First-principles data

vdW-DF-cx run on rock-salt TiN (Fm3̄m) finished: elastic constant C33 = 646 GPa, elastic constant C44 = 169 GPa, elastic constant C66 = 169 GPa [measured: C44 163 GPa (cubic)]
HSEsol run on delafossite CuCrO₂ finished: elastic constant C33 = 523 GPa, elastic constant C44 = 29.0 GPa, elastic constant C66 = 86.8 GPa [measured: C33 470 GPa (experimental value quoted from Aktas et al.)]
r2SCAN meta-GGA run on Ta4AlC3 (P63/mmc) finished: elastic constant C33 = 396 GPa, elastic constant C66 = 154 GPa
PBE+D3 run on chalcopyrite ZnGeP2 (I-42d) finished: elastic constant C33 = 128 GPa, elastic constant C44 = 66.3 GPa, elastic constant C66 = 65.5 GPa
SCAN run on CuH (P63mc) finished: elastic constant C33 = 168 GPa, elastic constant C44 = 38.1 GPa, elastic constant C66 = 37.5 GPa
optB88-vdW run on aragonite-type SrCO₃ finished: elastic constant C33 = 105 GPa, elastic constant C44 = 37.2 GPa, elastic constant C66 = 27.0 GPa
DFT-LDA run on Cu (Fm3̄m) finished: elastic constant C33 = 234 GPa, elastic constant C44 = 100 GPa, elastic constant C66 = 100 GPa [measured: C44 75.4 GPa (single crystal, 298 K, adiabatic), C66 75.2 GPa (single crystal)]
revTPSS run on WB₄ (tungsten boride) (P6₃/mmc) finished: elastic constant C33 = 1008 GPa, elastic constant C44 = 166 GPa, elastic constant C66 = 222 GPa
BLYP run on Nb2AlC MAX phase (P63/mmc) finished: elastic constant C33 = 261 GPa, elastic constant C44 = 122 GPa, elastic constant C66 = 99.7 GPa
B3LYP run on Ni3Si (Pm-3m) finished: elastic constant C33 = 292 GPa, elastic constant C44 = 108 GPa, elastic constant C66 = 108 GPa
HSEsol run on akimotoite (MgSiO₃) (R3̄) finished: elastic constant C33 = 383 GPa, elastic constant C44 = 112 GPa, elastic constant C66 = 160 GPa [measured: C33 382 GPa (ilmenite structure, 298 K), C44 106 GPa (ilmenite, single crystal), C66 152 GPa (ilmenite, single crystal)]
r²SCAN+rVV10 run on dhcp La finished: elastic constant C33 = 48.9 GPa, elastic constant C44 = 12.0 GPa, elastic constant C66 = 12.2 GPa
optB86b-vdW run on L12 ZrRh₃ (Pm3̄m) finished: elastic constant C33 = 339 GPa, elastic constant C44 = 152 GPa, elastic constant C66 = 152 GPa
revTPSS run on γ'-MoC (P63/mmc) finished: elastic constant C33 = 483 GPa, elastic constant C44 = 189 GPa, elastic constant C66 = 172 GPa
DFT-LDA run on rock-salt YS (Fm-3m) finished: elastic constant C33 = 278 GPa, elastic constant C44 = 24.7 GPa, elastic constant C66 = 24.7 GPa [measured: C44 30 GPa]
rVV10 run on alpha-ZrW₂O₈ finished: elastic constant C33 = 141 GPa, elastic constant C44 = 23.8 GPa, elastic constant C66 = 23.8 GPa [measured: C44 26.2 GPa (alpha, cubic, single crystal, 300 K, pulse-echo ultrasound)]